First-principles data

ordered Sn0.5Si0.5O2 (space group Cmmm, #65)
functional: MS2
calculated E_g: 2.2 eV

Au1 Ge1 Lu1 (space group P6_3mc, #186)
functional: revPBE
calculated E_g: 0.0 eV

aluminium sulphide (space group R3, #146)
functional: GW (G0W0 from PBE)
calculated E_g: 3.4 eV
expt.: Al2S3 (wurtzite): band gap = 4.1 eV (298 K)

Mo1 S2 Se2 W1 (space group P-6m2, #187), -0.5% biaxial strain in the (0001) plane
functional: HSE06@PBE
calculated E_g: 1.3 eV
expt.: Mo1 S2 Se2 W1 (alloy, P63/mmc): optical gap = 1.74 eV (nanostructure, UV-Vis absorbance)